formula  space group  system  functional  remark  result  observed
CrB-type calcium monosilicide  -  -  PBEsol  -  formation energy -0.58 eV per atom  formation enthalpy -99.2 kJ/mol (give or take 0.023, at 298 K, from vapour pressures by Knudsen effusion)
BaNbS3  P6_3/mmc  -  r2SCAN+SOC  doubtful  DOS near E_F (about ±0.4 eV) 0.247 states/eV per atom  -
B2AsN  P-4m2  -  HSE06  -  computed energy gap 0.78 eV  -
AgGaO2  P3m1  (11-20) surface, 6.4 Å film  PBE  doubtful: the cells may differ in a second way, such as a distortion that only some of them made, so their differences needn't come from the stated change  ionisation energy 6.20 eV  -
3C-silicon carbide  -  Si-site Ga, 1 of 27 replaced  HSE06  -  computed largest gap near E_F 2.034 eV; computed energy of the lowest unoccupied state relative to the highest occupied state 0.000 eV  undoped SiC (β (cubic, 3C), F-43m): band gap 2.3 eV
ordered Si0.5Ge0.125Sn0.375  R3m  neutral Sn-on-Si antisite (site 4 of 4), cell size N_atoms = 32  PBEsol  -  avg. 1NN radial relaxation around the defect (+ outward, − inward) 0.137 angstrom; maximum atomic displacement in the host lattice 0.197 angstrom  -
ordered W0.5Mo0.5SSe  P3m1  neutral vacancy on the Se sublattice (site 4 of 4), 36-atom host supercell, chemical potentials taken from the elemental phases  PBE+D3(BJ)  -  energy of formation 2.86 eV  -
Ta3CN2  R32  neutral vacancy on the C sublattice, cell size N_atoms = 24  optB86b-vdW  -  DOS near E_F (about ±0.4 eV) 0.352 states/eV per atom  -
Zr2TiNb3  P-6m2  -  LDA  -  DOS near E_F (about ±0.4 eV) 1.374 states/eV per atom  -
Heusler MnNi2Sb  -  -  PBE  -  DOS near E_F (about ±0.4 eV) 0.567 states/eV per atom; spin polarization near the Fermi level -10.13 %; highest spin magnetic moment among all atomic sites 3.512 μB  -
Ni2Ag3  C2/m  (100) surface, 7.6 Å film  PBEsol  doubtful  DOS near E_F (about ±0.2 eV) 0.901 states/eV per atom; spin polarization near the Fermi level -29.76 %  -
InGaS2  R3m  neutral Ga-on-In antisite, 28-atom cell, from the pure elements  PBE+D3(BJ)  -  energy of formation -0.41 eV  -
PtPdTe4  P2_1/c  neutral vacancy on the Pd sublattice, 24-atom host supercell, chemical potentials taken from the elemental phases  r2SCAN+rVV10  doubtful  energy of formation 0.81 eV  -
L12 AuCu3  Pm-3m  (111) surface, 10.7 Å film  PBEsol  -  nearest-neighbor distance averaged over all atoms 2.584 angstrom; z_max − z_min of the slab's atomic positions 8.635 angstrom; minimum distance between any two atoms 2.549 angstrom  -
TiMoP2  Imm2  -  PBE  -  θ_D^el 573.2 K  -
PdNiGeSi  Pmn21  -  PBE  -  a-axis length 3.359 angstrom; cell parameter along the b axis 5.711 angstrom; length of lattice vector c 6.032 angstrom; density ρ 7.628 g cm⁻³; nearest-neighbor distance averaged over all atoms 2.407 angstrom; minimum distance between any two atoms 2.358 angstrom  -
MgZnF4  Cmmm  (100) surface, 6.5 Å film  HSE06@PBE  -  ionisation energy 11.06 eV  -
manganese telluride (MnTe)  P-3m1  neutral vacancy on the Te sublattice, in the manganese-rich limit, using a cell of 36 atoms  MACE-MPA-0 (machine-learned potential)  -  energy of formation 1.69 eV  -
CoCu4(100)  C2/m  7.3 Å slab  PBEsol  -  net magnetization 0.30 μB per atom  -
wurtzite cadmium selenide(10-10)  P6_3mc  14.9 Å slab  PBEsol  -  ionisation energy 5.68 eV  CdSe (P63mc): ionisation energy 6.62 eV (photoemission)
zinc-blende gallium phosphide(110)  F-43m  17.3 Å slab  PBE+D3(BJ)  -  ionisation energy 5.30 eV  ionisation energy 5.98 eV (single crystal, (110) face, 1x1 surface)
PdNi  P-6m2  -  RPBE  doubtful: it includes the strain energy of another functional's geometry  formation energy 0.08 eV per atom  -
potassium tetrachloropalladate(II) (K2PdCl4)  P4/mmm  neutral vacancy on the Cl sublattice, cell size N_atoms = 28  r2SCAN  -  total spin magnetic moment of the cell 0.999 μB; highest spin magnetic moment among all atomic sites 0.677 μB  -
Li4CuCoO4  P2/m  neutral Cu-on-Co antisite, cell size N_atoms = 40  PBE  -  highest spin magnetic moment among all atomic sites 1.062 μB  -
ordered Hf0.5Ti0.5N  P4/mmm  N-site C (next to 4 Hf and 2 Ti), biaxial ε_∥ = +2% on (001), doping level 1/16  PBE  doubtful: it includes the strain energy of another functional's geometry  energy of substitution 1.31 eV  -
HfZr2GeO8  P2/m  -  PBEsol  -  direction-averaged optical dielectric constant 4.945; long-wavelength refractive index n_∞ averaged over polarisation directions 2.224  -
MgZn4O5  C2/m  (100) surface, 13.0 Å film  HSEsol  -  computed minimum direct energy gap 1.126 eV  Zn0.8Mg0.2O (alloy, Fm-3m): smallest direct gap 4.73 eV (film, abstract says band gap)
L11 NiCu(10-10)  R-3m  4.3 Å slab  PBEsol  -  surface energy 2.35 J m-2  -
MgScPtSi  P63mc  (10-10) surface, 3.7 Å film  LDA  -  WF 2.22 eV  -
Ru2CoNi3Al6(010)  Cmmm  12.5 Å slab  PBE  -  surface energy 1.80 J m-2  -
Nb  Im-3m  (001) surface, 13.2 Å film  PBEsol  -  DOS near E_F (about ±0.2 eV) 1.086 states/eV per atom  -
Li2Pd2PtSN8  C2/m  -  RPBE  doubtful: it includes the strain energy of another functional's geometry  energy of mixing ΔE_mix (reference states: Li2Pd3SN8 and Li2Pt3SN8, both in space group R-3m) -7.210 meV atom⁻¹  -